Calculated properties

LaTi2Si2N (No. 139) by HISS → computed band gap 0.00 eV
orthorhombic perovskite YInO3, +1.6% biaxial strain parallel to (010), zero out-of-plane strain by DD-r2SCANH → computed band gap 5.05 eV; vs lab value: unstrained YInO3 (P63cm): band gap = 3.8 eV (powder, diffuse reflectance edge)
InSe (No. 140) by N12 → computed band gap 0.00 eV; vs lab value: InSe (layered): band gap = 1.29 eV (indirect)
AgCuGa2Se4 (No. 121) by HSE06 → computed band gap 0.85 eV
LiBiOSe (No. 129) by SCAN → computed band gap 1.51 eV
Sr3Co2O6 (I4/mmm) by r2SCAN+rVV10 → computed band gap 0.00 eV
RbSnBr3 (No. 167) by HSE06 → computed band gap 1.51 eV
RbAuC2 (No. 131) by TASK → computed band gap 2.92 eV
CdTiSeO6 (No. 149) by GW (G0W0 from r2SCAN) → computed band gap 3.49 eV
ZrS2 (P63mc), -4.5% biaxial strain in the (0001) plane, other dimensions held by r2SCAN+D3(BJ) → computed band gap 0.86 eV; vs lab value: unstrained ZrS2 (P-3m1): band gap = 1.78 eV (single crystal, optical absorption)
Cs2SrCaCl6 (No. 225) by LDA → computed band gap 4.75 eV
Sr2HgI4 (No. 166) by rVV10 → computed band gap 2.99 eV
rock-salt BaO (Fm-3m) by DD-r2SCANH → computed band gap 4.17 eV; vs lab value: band gap = 3.9 eV
Zr3MoRu2 (No. 123) by TM → computed band gap 0.00 eV
WMo2AlC2 (No. 194) by HSE06 → computed band gap 0.00 eV
Ge3C (No. 156) by HSE12+SOC → computed band gap 0.00 eV
FrFeF6 (No. 166), at the lattice parameters of FrRuF6 by HSE06 (remark: doubtful: two programs disagree under PBEsol) → computed band gap 4.14 eV
ordered Sc0.5Ga0.5N (No. 25) by HISS → computed band gap 3.13 eV
tetragonal LaVO4 (No. 141) by HSEsol → computed band gap 4.47 eV; vs lab value: LaVO4 (P21/c): optical gap = 3.4 eV (roughly, from a Tauc plot that assumes an indirect gap, at room temperature, by diffuse reflectance, on a polycrystal)
MgZn4Se5 (I-4m2), -3% biaxial strain in the (001) plane by LDA → computed band gap 1.59 eV
wurtzite BP, +1.5% biaxial strain parallel to (10-10), zero out-of-plane strain by PBEsol+D3(BJ) → computed band gap 0.87 eV; vs lab value: unstrained BP (zinc blende, F-43m): band gap = 2.0 eV
Sr2CuAgP2 (No. 187) by HSE06 → computed band gap 0.64 eV
TaTi2Fe3Co3Si3 (No. 44) by PBEsol → computed band gap 0.00 eV
MgCN2 (No. 166), ε_[0001] = -0.5%, uniaxial by PBEsol → computed band gap 3.70 eV